First-principles data

At the MACE-MPA-0 (machine-learned potential) level, Sr2TiSnO6 (space group Fm-3m) shows a mean atomic volume of 13.0 Å^3/atom.

At the DFT (r2SCAN) level, Al₂AsN (space group P4/mmm) shows a mean atomic volume of 13.5 Å^3/atom.

According to DFT-PBEsol, Te₅Se₃ (space group I4/mmm) has a mean atomic volume of 27.6 Å^3/atom.

According to RPBE, zinc-blende GaN has a mean atomic volume of 12.0 Å^3/atom. In experiments on GaN (P63mc), the volume is 11.52 Å³/atom (diffraction).